{"compound": "Au2SnTe3", "space_group": "Cmc21, No. 36", "method": "HSE06+D3(BJ)", "remark": "doubtful: the cells may differ in a second way, such as a distortion that only some of them made, so their differences needn't come from the stated change", "E_f [eV per atom]": -0.01}
{"compound": "Ta2PdSi2", "space_group": "Immm", "method": "DFT-HSE06", "remark": "without LO-TO splitting", "highest-frequency Γ mode without LO–TO splitting [cm-1]": 506}
{"compound": "MgZnO2", "space_group": "P4/mmm", "system": "at 10 GPa", "method": "DFT-r2SCAN", "lattice parameter a [Å]": 2.950, "cell length c [Å]": 4.165, "ρ [g/cm^3]": 5.573, "average nearest-neighbor distance [Å]": 2.083, "shortest center-to-vertex distance in the O coordination polyhedron [Å]": 2.083, "maximum first-shell bond length around oxygen [Å]": 2.086}
{"compound": "Na2ZnGeTe4", "space_group": "I-4, No. 82", "method": "HISS+SOC", "atomic volume [A^3/atom]": 33.6}
{"compound": "CaZn3SeTeS2", "space_group": "Pmm2", "method": "DFT (LDA)", "remark": "doubtful", "mh* (harmonic average over directions) [mₑ]": 0.413}
{"compound": "BaCdS2O8", "space_group": "R-3, No. 148", "method": "r2SCAN+D4", "E_f [eV per atom]": -2.04}
{"compound": "CrNi4", "space_group": "I4/m, No. 87", "method": "DFT-r2SCAN", "remark": "doubtful: a missing or small moment may come from starting with too little spin, or none", "E_f [eV per atom]": 0.09}
{"compound": "WV4", "space_group": "P-1", "method": "r2SCAN+SOC", "electronic density of states near the Fermi level (within about 0.4 eV) [states/eV per atom]": 1.326}
{"compound": "RbNaMgO2", "space_group": "C2/c, No. 15", "system": "at a pressure of 20 GPa", "method": "HSE06+BSE", "589 nm refractive index with excitonic contributions included": 1.831}
{"compound": "Ca2AgAuO4", "space_group": "C2/m", "method": "DFT-r2SCAN", "remark": "doubtful", "CBM effective mass [mₑ]": 1.03}
{"compound": "BaAuMg2Si", "space_group": "I4mm, No. 107", "system": "with the lattice vectors of BaAuIn2Si", "method": "DFT-r2SCAN", "ρλ along the c-axis [10⁻¹⁶ Ω m²]": 16.36}
{"compound": "ordered Sr0.5Ca0.5Mg2PAs", "space_group": "Cm, No. 8", "method": "PET-MAD-S 1.6 (machine-learned potential)", "atomic volume [A^3/atom]": 23.3}
{"compound": "SrZnWO5", "space_group": "C2/c, No. 15", "method": "r2SCAN+D3(BJ)-ATM", "remark": "without LO-TO splitting", "highest-frequency Γ mode without LO–TO splitting [cm-1]": 931}
{"compound": "ScTiB4", "space_group": "P6/mmm, No. 191", "system": "superlattice, 1/1 stacking", "method": "r2SCAN+D3(BJ)-ATM", "atomic volume [A^3/atom]": 9.2}
{"compound": "ZnSe", "system": "uniaxial strain ∥ [111]: -1.5%", "method": "Stillinger-Weber (force field)", "atomic volume [A^3/atom]": 22.6, "experiment": "unstrained ZnSe (F-43m): volume 22.76 Å³/atom (diffraction)"}
{"compound": "Pb3SnTe4", "space_group": "C2/m, No. 12", "method": "AM05", "remark": "doubtful", "CBM effective mass [mₑ]": 0.12}
{"compound": "TaCuGeSi", "space_group": "P4/nmm, No. 129", "system": "with the lattice vectors of HfCuGeSi", "method": "r2SCAN+SOC", "electronic density of states near the Fermi level (within about 0.2 eV) [states/eV per atom]": 0.228}
{"compound": "NaLaAuAs", "space_group": "F-43m, No. 216", "method": "DFT-PBEsol", "bulk modulus B [GPa]": 61}
{"compound": "La6MnZnN2", "space_group": "I4/mmm", "system": "-1.2% biaxial strain in the (110) plane", "method": "MACE-MPA-0 (machine-learned potential)", "atomic volume [A^3/atom]": 24.4}
{"compound": "CdRuF6", "space_group": "R-3, No. 148", "method": "SevenNet-l3i5 (machine-learned potential)", "softest optical mode frequency at q = 0 (negative if unstable) [cm-1]": 82.51}
{"compound": "AgGa2SbSe2", "space_group": "I-4m2, No. 119", "method": "DFT-HSE06", "remark": "doubtful", "calculated smallest valence-to-conduction band gap at the same k-point [eV]": 0.266}
{"compound": "V2MoO8", "space_group": "Cmm2, No. 35", "system": "under biaxial strain of -1% in the (001) plane", "method": "DFT (LDA)", "remark": "doubtful: it relaxed to a cell whose proportions differ from the given one's by over 8%", "energy relative to the unstrained structure [meV atom⁻¹]": 3.278, "average in-plane stress (tensile positive) [GPa]": -4.160}
{"compound": "BeZnCd4S6", "space_group": "Cm, No. 8", "method": "PET-OMAD-S+D3(BJ) (machine-learned potential)", "modulus of rigidity (Hill average) [GPa]": 23.36, "E_VRH [GPa]": 63.24, "highest Γ-point phonon frequency of the simulation cell [cm-1]": 531.0, "excess enthalpy over a mechanical mixture of Cmc21 BeCd2S3 and Cmc21 ZnCd2S3 [meV atom⁻¹]": 3.263, "Poisson's ratio νH in the Hill approximation": 0.353, "longitudinal wave velocity of the polycrystalline aggregate [km s⁻¹]": 4.668}
{"compound": "CdHfN2", "space_group": "I-42d, No. 122", "method": "DFT-HSE06", "remark": "doubtful", "mh* (harmonic average over directions) [mₑ]": 0.970}